Simulation summary

AlB3N2P2 (space group #156) was studied in GGA-PBEsol, where its volume per atom equals 10 Å³/atom. alpha-Sn (space group Fd-3m) was studied in r²SCAN+D3(BJ), where its volume per atom equals 35 Å³/atom. Experimentally, it has a volume of 34.19 Å³/atom (diffraction). Within GGA-PBEsol, AsCoLaO (space group #129) (4 GPa) is found to have a volume per atom of 16 Å³/atom. B4V3 (space group #71) was studied in MACE-MPA-0 (machine-learned potential), where its volume per atom equals 9 Å³/atom. As measured, it has a volume of 8.52 Å³/atom (diffraction). FeSi-type RuSi (space group P213) (+1% biaxial strain in the (001) plane) was studied in GGA-PBEsol, where its volumetric mass density equals 8.238 g/cm3, its mean nearest-neighbour (NN) spacing equals 2.385 Å, its shortest bond length from Si to its first coordination sphere equals 2.385 Å, its longest center-to-vertex distance in the Si coordination polyhedron equals 2.949 Å and its out-of-plane strain normal to (001) equals -1.056 %. Experiment gives unstrained RuSi (FeSi type, P213) a density of 8.25 g/cm³. As2Cl2SnV (space group #10) (0.5 GPa) was studied in HSE, where its largest on-site spin moment equals 1.438 μB. Within GGA-PBE, CoHf3NiSi3 (space group #38) (under biaxial strain of -0.8% in the (001) plane) is found to have a volume per atom of 15 Å³/atom. ordered Si0.5Ge0.5 (space group #187) was studied in HSE, where its theoretical minimum direct energy gap equals 0.751 eV.